Ga-site Hg in Ga2Se2Te [I41md, tetragonal] (substitution level 1/16) was studied in r2SCAN+rVV10 (remark: doubtful: the moment doesn't fit the electron count, so bands are partly filled on this k-mesh), where its net spin moment of the cell equals 0.714 μB and its largest spin moment on one atom equals 0.143 μB. The (11-20) surface of RbLi2BiCl6 [R-3] (6.6 Å film) was studied in DFT-LDA (remark: doubtful: the cells may differ in a second way, such as a distortion that only some of them made, so their differences needn't come from the stated change), where its electron affinity equals 3.76 eV. Within r²SCAN, the (100) surface of TaNbPd [P4/nmm] (6.5 Å film) is found to have a surface energy of 2.74 J/m2. Within AM05, N5NbV3 [Cm, monoclinic] is found to have a density of states within about 0.4 eV of the Fermi level of 0.449 states/eV per atom. Within r2SCAN+rVV10, FePPd(1 0 0) [P4/nmm, tetragonal] (slab thickness = 10.8 Å) is found to have a surface energy of 1.55 J/m2. Within HSE, Zn-site Hg (site 3 of 6) in Mg2S5Se3Zn6 [P3m1, trigonal] (substitution level 1/18) (remark: doubtful: it includes the strain energy of another functional's geometry) is found to have a substitution energy of 1.32 eV. Within HSE, a neutral Ni antisite on the Ti site in Ni3Si4Ti [Pm, monoclinic] (32-atom supercell) is found to have a density of states within about 0.4 eV of the Fermi level of 0.332 states/eV per atom. A neutral vanadium vacancy (site 2 of 2) in C5Ta2V2W [R3m, rhombohedral] (40-atom supercell) was studied in r²SCAN (remark: doubtful: the cells may differ in a second way, such as a distortion that only some of them made, so their differences needn't come from the stated change), where its density of states within about 0.4 eV of the Fermi level equals 0.379 states/eV per atom. Fe2PdPtTe8 [C2/m, monoclinic] was studied in PBEsol+DMFT, where its largest lasting moment of a d shell in the paramagnet equals 0.752 μB, its largest instantaneous moment of a d shell equals 1.758 μB and its mass enhancement of the quasiparticles equals 1.570. Te-site S in NiTe [R3m, rhombohedral] (substitution level 1/15) was studied in DFT-LDA (remark: doubtful: it includes the strain energy of another functional's geometry), where its substitution energy equals -0.37 eV. Within SG4, AgTi2 [I4/mmm, tetragonal] (remark: doubtful: it includes the strain energy of another functional's geometry) is found to have an energy of formation of -0.07 eV/atom. Measurements on it find a formation enthalpy of -6.901 kJ/mol (powder, direct synthesis calorimetry). As-site Te (site 1 of 2) in AsGa3P2 [Pm, monoclinic] (Te doping level: 25%) was studied in HSE, where its calculated widest gap near the Fermi level equals 1.768 eV and its calculated gap between filled and empty levels equals 0.000 eV.